Computed values

Ag<sub>2</sub>CuSn (space group P3m1) | LDA | formation enthalpy 0.2 eV atom⁻¹
SiGe (space group Cm) | r2SCAN | formation enthalpy 0.0 eV atom⁻¹
HfO<sub>8</sub>SnZr<sub>2</sub> (space group I-4) | PBEsol | formation enthalpy -3.1 eV atom⁻¹
Cu2TiP2Cl2 (space group Fmm2) | PET-OMAD-S (machine-learned potential) (remark: doubtful: it includes the strain energy of another functional's geometry) | formation enthalpy -0.4 eV atom⁻¹
HfS<sub>4</sub>Sn (space group P2<sub>1</sub>/m) | PBEsol | formation enthalpy -0.9 eV atom⁻¹
anosovite-type N<sub>5</sub>Ta<sub>3</sub> | SevenNet-l3i5 (machine-learned potential) | formation enthalpy -1.1 eV atom⁻¹; vs measured: formation enthalpy -1.101 eV/atom (powder, high-temperature oxide melt drop solution calorimetry)
MoOS (space group F-43m) | r2SCAN (remark: doubtful: it includes the strain energy of another functional's geometry) | formation enthalpy -0.8 eV atom⁻¹
NbVO4 (space group Cmmm) | PBE | formation enthalpy -2.5 eV atom⁻¹
InGa4P5 (space group I-4m2) | PET-OMAD-S+D3(BJ) (machine-learned potential) | formation enthalpy -0.3 eV atom⁻¹
Ba<sub>2</sub>O<sub>6</sub>RuSn (space group Fm-3m) | PBE | formation enthalpy -1.9 eV atom⁻¹
Au<sub>4</sub>Cr (space group I4/m), moments aligned ferromagnetically | PBE | formation enthalpy 0.0 eV atom⁻¹
Ti4InAlC2 (space group P-6m2) | r2SCAN (remark: doubtful: it includes the strain energy of another functional's geometry) | formation enthalpy -0.8 eV atom⁻¹
ordered Sn<sub>0.25</sub>Ge<sub>0.75</sub>O<sub>2</sub> (space group Immm) | vdW-DF-cx (remark: doubtful: it includes the strain energy of another functional's geometry) | formation enthalpy -1.6 eV atom⁻¹
Ga2AlP2As (space group P3m1) | PET-OMat-S (machine-learned potential) | formation enthalpy -0.4 eV atom⁻¹
LiPt<sub>7</sub> (space group Fm-3m) | MACE-MPA-0 (machine-learned potential) | formation enthalpy -0.2 eV atom⁻¹
As<sub>2</sub>Hg<sub>2</sub>Sr (space group P-3m1) | r2SCAN | formation enthalpy -0.5 eV atom⁻¹
Cd<sub>5</sub>Hg<sub>3</sub>S<sub>4</sub>Se<sub>4</sub> (space group R3m) | PBE | formation enthalpy -0.4 eV atom⁻¹
CoFe<sub>2</sub>Pd (space group P-6m2) | rSCAN (remark: doubtful: it includes the strain energy of another functional's geometry) | formation enthalpy 0.1 eV atom⁻¹
KLiNbO<sub>6</sub>Ta (space group R3) | MACE-MPA-0 (machine-learned potential) | formation enthalpy -2.7 eV atom⁻¹
ordered Nb<sub>0.5</sub>Ta<sub>0.5</sub>Ga<sub>3</sub> (space group C2/m) | PBEsol | formation enthalpy -0.3 eV atom⁻¹
CsCu3S2 (space group P-3m1) | WC (remark: doubtful: it includes the strain energy of another functional's geometry) | formation enthalpy -0.5 eV atom⁻¹
Mo<sub>2</sub>NbReSe<sub>8</sub> (space group Imm2) | PET-OMAD-S (machine-learned potential) (remark: doubtful: it includes the strain energy of another functional's geometry) | formation enthalpy -0.7 eV atom⁻¹
MgSb<sub>2</sub> (space group P2<sub>1</sub>/m) | LDA | formation enthalpy -0.1 eV atom⁻¹
Mn<sub>3</sub>Ni<sub>3</sub>Sn<sub>2</sub> (space group Amm2) | vdW-DF-C09 (remark: doubtful: it includes the strain energy of another functional's geometry) | formation enthalpy 0.1 eV atom⁻¹
BaBiFS<sub>2</sub> (space group P4/nmm) | rev-vdW-DF2 | formation enthalpy -1.9 eV atom⁻¹
C<sub>5</sub>Ta<sub>3</sub>Zr<sub>2</sub> (space group I4/mmm) | r2SCAN | formation enthalpy -0.9 eV atom⁻¹
LuS (space group P6<sub>3</sub>/mmc) | PBE+D3 | formation enthalpy -1.9 eV atom⁻¹; vs measured: LuS (Fm-3m): formation enthalpy -416.6 kJ/mol (powder, 298 K, Knudsen effusion mass spectrometry with Gibbs-Duhem integration)
SrTl (space group Pm-3m) | PBEsol | formation enthalpy -0.5 eV atom⁻¹
Mg2TiB6 (space group C2/m) | MACE-MPA-0 (machine-learned potential) | formation enthalpy -0.5 eV atom⁻¹
ordered Na<sub>0.5</sub>Li<sub>0.5</sub>H (space group P4/mmm) | PBE+D3(BJ) | formation enthalpy -0.3 eV atom⁻¹
4H-SiC (space group P63mc), started as P63mc (form 1) | PBEsol | formation enthalpy -0.3 eV atom⁻¹; vs measured: formation enthalpy -66.6 kJ/mol (4H)
Ba<sub>2</sub>O<sub>9</sub>PbSn<sub>3</sub> (space group P4/mmm) | MACE-MPA-0 (machine-learned potential) | formation enthalpy -2.1 eV atom⁻¹